Computed values

- ordered In1.5Al0.5PN in Amm2: PET-OMat-S+D3(BJ) (machine-learned potential) formation energy -0.15 eV atom⁻¹
- GeSi7C7Sn in P3m1: PBEsol mean density of states in a window of roughly ±0.4 eV centred on E_F 0.138 states/eV per atom
- gamma′-AlNi3, +1.6% uniaxial strain parallel to [001]: MACE-MPA-0 (machine-learned potential) strain energy per atom 0.847 meV atom⁻¹, σ_uniaxial (tensile > 0) 1.601 GPa
- Ge2V3C3Sn2 in P3m1: MACE-MPA-0 (machine-learned potential) bulk modulus K 93 GPa
- Ge6SiC5 in Cm, at 12 GPa: LAK mean density of states in a window of roughly ±0.4 eV centred on E_F 0.153 states/eV per atom
- wurtzite InP in P63mc: WC calculated minimum direct band gap 0.509 eV [measured: InP (P63mc): band gap 1.42 eV (nanostructure, 300 K, photoluminescence)]
- PbCsI3 in Pm-3m: r2SCAN volume 50.8 Å3/atom [measured: PbCsI3 (Pnma): volume 44.39 Å³/atom (293 K, diffraction)]
- Rb2KInF6 in Fm-3m, +3.6% biaxial strain in the (001) plane, other dimensions held: PBE conduction-band effective mass 0.57 m0